Q: What does DFT (PBEsol) give for Ca3Mg2Al [No. 123]?
A: The DOS within ~0.2 eV of E_F is 0.690 states/eV per atom, the Hill-averaged shear modulus G_H is 16.45 GPa, the Young's modulus (Voigt–Reuss–Hill average) is 41.77 GPa, the elastic tensor component C11 is 41.37 GPa, the elastic tensor component C12 is 23.73 GPa and the elastic tensor component C13 is 27.00 GPa.

Task: estimate the hybrid DFT (HSE06) result for CuBiW2O8 [No. 1] (-1% biaxial strain in the (001) plane).
Answer: computed direct band gap 2.329 eV
When unstrained CuBiW2O8 (P1) is measured, the smallest direct gap is 1.95 eV (powder, optical absorption).

Q: What does WC give for Cs2NbF4 [No. 139]?
A: The DOS within ~0.2 eV of E_F is 0.770 states/eV per atom.

Task: estimate the hybrid DFT (HSE06) result for ordered AgBr0.75I0.25 [No. 221].
Answer: ΔE_f -0.49 eV per atom

Task: estimate the DFT (PBEsol) result for Ti2Pt2Ni2InAl [No. 115] (remark: without LO-TO splitting).
Answer: highest Γ-point phonon frequency 329 cm⁻¹

Q: What does SevenNet-0 (machine-learned potential) give for CaMgGe [No. 194]?
A: The Hill-averaged shear modulus G_H is 18.55 GPa, the Young's modulus (Voigt–Reuss–Hill average) is 48.78 GPa, the elastic tensor component C11 is 84.72 GPa, the elastic tensor component C12 is 49.91 GPa, the elastic tensor component C13 is 28.84 GPa and the elastic tensor component C33 is 44.80 GPa.

Q: What does SCAN give for ZrMoN [No. 129] (+1% uniaxial strain along [110])?
A: The DOS within ~0.2 eV of E_F is 0.393 states/eV per atom.

Task: estimate the LDA+U result for Rb2CdCl4 [No. 139].
Answer: ε_∞ (isotropic average) 2.897, zero-frequency electronic refractive index (directional average) 1.702 and Δn (n_e − n_o) -0.035

Task: estimate the PET-MAD-S 1.6 (machine-learned potential) result for TaNb5C3 [R3].
Answer: frequency of the lowest Γ-point optical mode (negative values denote imaginary frequencies) 131.9 cm⁻¹

Q: What does r2SCAN0+SOC give for Cd4HgSeTe4 [No. 82] (+2.4% uniaxial strain along [110])?
A: The computed direct band gap is 1.731 eV, the strain energy E_s is 2.140 meV atom⁻¹ and the applied uniaxial stress (σ > 0 for tension) is 0.875 GPa.

Task: estimate the rev-vdW-DF2 result for TeAsBr [P3m1].
Answer: hole effective mass (harmonic mean over directions) 0.586 m0, Hill-averaged shear modulus G_H 17.67 GPa, Young's modulus (Voigt–Reuss–Hill average) 44.05 GPa, elastic tensor component C11 72.56 GPa and elastic tensor component C12 18.28 GPa

Task: estimate the rev-vdW-DF2 result for Ba2CrNbO6 [No. 225] (remark: not the ground state).
Answer: hole effective mass (harmonic mean over directions) 2.911 m0 and largest on-site spin moment 2.655 Bohr magnetons

Q: What does N12-SX give for CsPN2 [No. 227]?
A: The computed band-gap energy is 4.67 eV.

Task: estimate the DFT (r2SCAN) result for Ba4Pd4Te3Se [Imm2] (+3% biaxial strain in the (010) plane).
Answer: unit cell dimension a 4.820 Å, lattice parameter b 17.61 Å, c lattice constant 8.352 Å, calculated density 6.729 g/cm³, average nearest-neighbor distance 3.002 Å and distance from tellurium to the closest atom in its first coordination shell 2.783 Å

Task: estimate the PET-OMAD-S (machine-learned potential) result for KSrBiBr6 [No. 149].
Answer: ΔE_f -1.56 eV per atom

Task: estimate the hybrid DFT (HSE06) result for Sr4SnS5 [No. 166].
Answer: computed direct band gap 2.500 eV

Task: estimate the DFT (PBEsol) result for B2 VRu [Pm-3m].
Answer: mean atomic volume 13.1 A^3/atom
As measured, it has a volume of 13.37 Å³/atom (diffraction).

Task: estimate the HISS result for CoSb2 [No. 140].
Answer: computed band-gap energy 0.00 eV
Measurements on CoSb2 (P21/c) find a band gap of 0.17 eV (thermal gap).

Task: estimate the TPSS result for Cd2HgIn3Sb3S3 [No. 8] (remark: doubtful: it includes the strain energy of another functional's geometry).
Answer: formation energy referenced to the R3m phases of CdInSbS and HgInSbS -2.304 meV atom⁻¹

Task: estimate the PET-OMAD-S (machine-learned potential) result for Ba3La [No. 25].
Answer: Hill-averaged shear modulus G_H 6.43 GPa, Young's modulus (Voigt–Reuss–Hill average) 16.07 GPa, ν (Hill average) 0.251, polycrystalline longitudinal elastic wave velocity v_l 2.011 km s⁻¹, transverse acoustic velocity v_T in polycrystalline form 1.160 km s⁻¹ and Debye temperature from elastic constants 105.6 K

Task: estimate the DFT (PBEsol) result for La2CoIrGe2 [P-4m2].
Answer: mean atomic volume 20.6 A^3/atom

Q: What does DFT (r2SCAN) give for KGaSi [P-6m2]?
A: The mean atomic volume is 27.0 A^3/atom.

Q: What does DFT (r2SCAN) give for HfTaCSb [No. 186]?
A: The room-temperature resistivity is 17.3 micro-ohm cm.

Task: estimate the PBE0 result for Cd3ZnS3Te [P3m1] (-1.5% biaxial strain in the (0001) plane).
Answer: computed direct band gap 1.191 eV

Q: What does hybrid DFT (HSE06) give for Zr6CO5 [P4/mmm]?
A: The DOS within ~0.4 eV of E_F is 0.262 states/eV per atom.

Task: estimate the r2SCAN+rVV10+SOC result for ordered Sn0.5Ge1.5Pb3 [No. 119].
Answer: mean atomic volume 34.5 A^3/atom

Task: estimate the PET-MAD-S 1.6+D3(BJ) (machine-learned potential) result for Ba4AsSe2Br [No. 10].
Answer: mean atomic volume 36.6 A^3/atom

Q: What does MS-B86bl give for NbAgCu4 [No. 216] (on the lattice of NbRuCu4)?
A: The computed band-gap energy is 0.00 eV.

Task: estimate the DD-r2SCANH result for NaRb2TlF6 [No. 148] (-1.5% biaxial strain in the (0001) plane).
Answer: computed direct band gap 9.009 eV

Q: What does SG4 give for MgTiAgIn [No. 99]?
A: The frequency of the lowest Γ-point optical mode (negative values denote imaginary frequencies) is 86.37 cm⁻¹.

Q: What does vdW-DF3-opt2 give for VCr [No. 221]?
A: The mean atomic volume is 12.1 A^3/atom.

Q: What does DFT (r2SCAN) give for MgMoO4 [No. 88]?
A: The computed direct band gap is 2.787 eV.
When MgMoO4 (C2/m) is measured, the band gap is 4.97 eV (single crystal, optical absorption edge).